Computed values

A neutral oxygen-site vacancy (VO) in SrLaMgFeO$_6$ (space group #8) (O-rich chemical potentials) was studied in r2SCAN+rVV10, where its defect formation energy equals 2.35 eV.

a (100)-oriented intermetallic Hf$_3$Pt surface (space group #223) was studied in r²SCAN, where its electron work function equals 3.66 eV.

Within r²SCAN, a (0001)-oriented Zr$_2$CTe$_2$ surface (space group #164) is found to have a surface energy of 0.04 J m-2.

zinc metagermanate ilmenite was studied in HSE, where its calculated direct band gap equals 4.68 eV.

Within r²SCAN, the (110) surface of silica sodalite (SiO2) (space group Im-3m) is found to have a surface energy of 0.50 J m-2. Experimentally, SiO2 (amorphous, fused silica) has a mean surface energy of 0.3 J/m² (approximate, solid-vapour).

K$_4$CaSi$_2$S$_6$ (space group #5) was studied in HSE, where its net magnetic moment μ equals 0.00 μB/atom.

Be3AlN3 (space group R-3) was studied in r²SCAN, where its mean atomic volume equals 7.3 A^3/atom.

Nb3Ir (space group P4/mmm) was studied in r²SCAN, where its calculated density equals 11.50 g cm⁻³, its formation energy ΔE$_{cp}$ relative to the most competing phases equals 187 meV per atom, its cohesive energy equals 6.91 eV/atom and its total DOS at the Fermi energy equals 0.74 per eV per atom. In experiments on Nb3Ir (Pm-3n), the density is 11.52 g/cm³.

Within r²SCAN, intermetallic NbZnAl$_2$ (space group #123) is found to have a net magnetic moment μ of 0.00 μB/atom.

Within r²SCAN, potassium scandium oxide (KSc$_5$O$_2$) (space group #187) is found to have an E$_{form}$ of -1.45 eV/atom.

A (0001)-oriented surface of cesium rhodium germanide (CsRh$_4$Ge$_3$) (space group #166) was studied in r2SCAN+rVV10, where its electron work function equals 1.76 eV.

Within HSE, wolframite-type NiMoO4 (space group P2/c) is found to have a calculated E$_{gap}$ of 3.16 eV. In the lab, it shows a band gap of 1.7 eV (polycrystal, 295 K, optical reflectance edge).

tantalum (space group #191) was studied in r²SCAN, where its calculated density equals 16.11 g cm⁻³, its cohesive energy equals 7.84 eV/atom and its total DOS at the Fermi energy equals 0.841 per eV per atom. As measured, Ta (Im-3m) has a density of 16600 kg/m³ (at STP) and a cohesive energy of 8.11 eV per atom (with the zero-point energy taken out).

Within r²SCAN, scandium niobium oxide (ScNb$_3$O$_6$) (space group #148) is found to have a net magnetic moment μ of 0.00 μB/atom.

Cu7S4 (space group Pnma) was studied in r2SCAN+rVV10, where its calculated density equals 5.78 g cm⁻³, its formation energy ΔE$_{cp}$ relative to the most competing phases equals 10 meV per atom, its cohesive energy equals 3.98 eV/atom and its total DOS at the Fermi energy equals 0.38 per eV per atom. When Cu7S4 (Pnma) is measured, the density is 5.68 g/cm³ (anilite, calculated from X-ray cell).

Within HSEsol, cadmium indium telluride (Cd$_4$In$_2$Te$_7$) (space group #5) is found to have a mean atomic volume of 34.4 A^3/atom.

Within r²SCAN, the (111) surface of AcCoSi3 (space group I4mm) (no spin) is found to have a surface energy of 1.21 J m-2.

cobalt tungsten nitride (CoWN$_2$) (space group #194) was studied in r²SCAN, where its calculated density equals 11.65 g cm⁻³, its formation energy ΔE$_{cp}$ relative to the most competing phases equals -4 meV per atom, its cohesive energy equals 5.92 eV/atom and its total DOS at the Fermi energy equals 0.01 per eV per atom.

cadmium hafnate (space group #62) was studied in an optimally tuned hybrid (PBE-based, with a spin-orbit correction), where its calculated E$_g$,dir − E$_g$,fund (OT hybrid functional) equals 0.00 eV.

cadmium indium tin phosphide (CdIn$_2$SnP$_4$) (space group #82) was studied in r2SCAN+rVV10, where its E$_{form}$ equals -0.25 eV/atom.

intermetallic Ti$_7$Pd$_{11}$In$_2$ (space group #123) was studied in r²SCAN, where its shear modulus G equals 39 GPa and its Young's modulus (Y) equals 107 GPa.

Within r²SCAN, GdBS$_3$ (space group #33) is found to have a maximum magnetic moment on an individual atom of 6.98 μB, a saturation magnetization of 0.00 T and an energetic preference for ferromagnetism over the lowest-lying alternative ordering of -1 meV per magnetic atom.

A (10$\bar{1}$2)-oriented surface of scandium nickel silicide (Sc$_2$Ni$_3$Si) (space group #194) was studied in RPBE, where its RPBE-calculated nitrogen adsorption energy ΔE_N* equals -0.95 eV.

Within GGA-PBEsol, a (121)-oriented surface of molybdenum osmium boride (MoOsB$_2$) (space group #44) is found to have a surface energy of 3.05 J m-2.